Calculations on Al5BiP4 (aluminum bismuth phosphide) [Pmm2] with r2SCAN+rVV10 yield a ρ of 3.60 g/cc, a decomposition energy (negative if stable) of 44 meV atom⁻¹, an E_coh per atom of 4.08 eV/atom and a density of states at the Fermi level of 0.10 per eV per atom.
Calculations on the Li-Co-Ni-Ga compound Li2CoNi6Ga3 [I4/mmm] with r²SCAN yield a maximum local magnetic moment of 1.96 Bohr magnetons, a magnetisation μ_0M of 0.00 T, an absolute value of the spin polarization at E_F of 0.00 % and a FM stabilisation energy against the most favourable competing order of -5 meV per magnetic atom.
Calculations on the (331) surface plane of L21 Co2TiSn with PBEsol yield a specific surface energy of 2.01 J/m2.
With a learned potential, on a structure that the potential relaxed and DFT didn't, we obtain for bismuth niobate [Imm2] a volume after relaxation with a machine-learning interatomic potential instead of DFT of 15.82 Å3/atom, a MLIP formation energy (MLIP-relaxed structure, no DFT relaxation) of -2.096 eV/atom and a MLP-predicted formation energy with respect to competing phases for a structure relaxed by the MLP only, without DFT of 145 meV atom⁻¹. In experiments on BiNbO4 (P-1), the volume is 13.55 Å³/atom (diffraction).